- C14 Be2Mo, neutral molybdenum vacancy, periodic cell with 36 atoms: PBEsol density of states within about 0.4 eV of the Fermi level 0.315 states/eV per atom
- IK (110) surface (No. 221), 9.2 Å thick layer: PBEsol+D3 ionization potential 5.0 eV [expt.: IK (Fm-3m): ionisation energy 7 eV (approximate intrinsic photoelectric threshold, photoemission threshold)]
- MnSe (No. 12), neutral selenium antisite on the manganese site, +2% biaxial strain in the (11-20) plane, 36-atom supercell: PBEsol largest spin moment on one atom 4.090 μB
- AlRu, slab cut parallel to the (110) plane, slab thickness of about 11 Å: PBE calculated band gap 0.0 eV
- Cl5Cs2HgIPd (No. 107): SevenNet-0 (machine-learned potential) highest zone-centre vibration of the computed cell 284.7 cm⁻¹
- GaIn3SSe3 (No. 156), silicon-on-gallium substitution, sublattice concentration 1/4: PBE+D3(BJ) substitution energy 1.6 eV
- GeO8Ti3 (No. 12): B3LYP calculated widest gap near the Fermi level 3.290 eV, calculated gap between filled and empty levels 3.290 eV
- S2W, 2D sheet: optB88-vdW electron affinity 3.9 eV
- Sn3Si5 (P-43m): MS2 electron effective mass 0.18 m_e
- CdZnSe2 (P3m1): HSE06@PBE calculated band gap 1.6 eV [expt.: CdZnSe2 (alloy, F-43m): band gap 2.1 eV (experimental value quoted from Adachi's 2009 compilation)]
- Ni3S2 (R32), (10-11) surface, 8.1 Å film: PBE density of states within about 0.2 eV of the Fermi level 0.604 states/eV per atom
- S3SeSn2 (No. 164), 2D sheet, layer count 2: PBE+D3(BJ) ionization potential 6.4 eV
- GaIn3Sb4 (No. 215): LDA (remark: doubtful) transverse speed of sound in a polycrystal 1.654 km/s, elastic Debye temperature 174.1 K
- CaLa (No. 221): PBE volume 39 Å³/atom
- Fe2Mn (001) surface (No. 139), 5.3 Å thick layer: PBEsol (remark: doubtful) mean distance to the nearest neighbour 2.428 Å, distance between the film's outermost nuclei 3.434 Å, shortest distance between two atoms 2.428 Å
- stishovite (O2Si) (No. 136), (001) facet, 5.3 Å thick layer: LDA surface energy 1.6 J/m2 [expt.: O2Si (amorphous): mean surface energy 0.259 J/m² (296 K, surface enthalpy, dried precipitated silica gel, heat of solution calorimetry)]